DFT results

Q: What does PBEsol give for tetragonal La2Pt4AgGa3 (space group P-4m2) (remark: doubtful: the k-mesh, or the interpolation on it, may be too coarse)?
A: The lattice constant a is 4.115 Å and the lattice constant c is 11.37 Å.

Task: estimate the r2SCAN result for a lanthanum-on-strontium substitution (La_{Sr}) in tetragonal Sr2Zn4AlSn3 (space group P-4m2) (1 in 8).
Answer: lattice constant a 4.511 Å, lattice constant c 11.36 Å, mean distance from the doped site to its 16 nearest neighbours 3.528 Å and change in volume per atom -0.282 %

Task: estimate the r2SCAN result for a niobium-on-zirconium substitution (Nb_{Zr}) in cubic Ba2ZrRhO6 (space group Fm-3m) (1 in 4).
Answer: lattice constant a 8.168 Å, mean distance from the doped site to its 6 nearest neighbours 2.003 Å and change in volume per atom -0.736 %

Task: estimate the r2SCAN result for orthorhombic MoPt2Ge3 (space group Pmc21).
Answer: lattice constant a 3.617 Å, lattice constant b 9.394 Å and lattice constant c 5.625 Å

Q: What does r2SCAN give for trigonal Y4CNS2 (space group P-3m1)?
A: The lattice constant a is 3.661 Å and the lattice constant c is 12.76 Å.

Task: estimate the PBEsol result for a (101) thin film of Zr2Ge (about 10 Å thick).
Answer: lattice constant a 6.591 Å, lattice constant b 8.495 Å, mean distance to the nearest neighbour 2.771 Å and height between the outermost atoms 8.771 Å

Task: estimate the r2SCAN result for Ba2PtInO6 (space group Fm-3m).
Answer: lattice constant a 8.239 Å

Q: What does HSE06 give for a silicon-on-phosphorus substitution (Si_{P}) in triclinic LiMnPO5 (space group P-1) (1 in 4)?
A: The lattice constant a is 5.115 Å, the lattice constant b is 5.183 Å, the lattice constant c is 6.920 Å, the mean distance from the doped site to its 4 nearest neighbours is 1.623 Å and the change in volume per atom is 1.655 %.

Task: estimate the r2SCAN result for a lead-on-silver substitution (Pb_{Ag}) in trigonal Ag2IrF6 (space group P-31m) (16.7% Pb).
Answer: lattice constant a 5.557 Å, lattice constant c 4.973 Å, mean distance from the doped site to its 6 nearest neighbours 2.455 Å and change in volume per atom 0.530 %

In the lab, CdSiP2 (I-42d) shows a = 5.68, c = 10.44 Å.
Q: What does r2SCAN give for CdSiP2 chalcopyrite?
A: The lattice constant a is 5.697 Å and the lattice constant c is 10.47 Å.

Q: What does r2SCAN give for rhombohedral LiRuO3 (space group R-3c)?
A: The lattice constant a is 5.066 Å, the lattice constant c is 12.96 Å, the density is 5.398 g/cm³, the mean distance to the nearest neighbour is 1.895 Å and the shortest distance between two atoms is 1.886 Å.

Task: estimate the PBEsol result for Li5IrO4 (space group C2/m).
Answer: lattice constant a 4.726 Å, lattice constant b 9.211 Å and lattice constant c 4.739 Å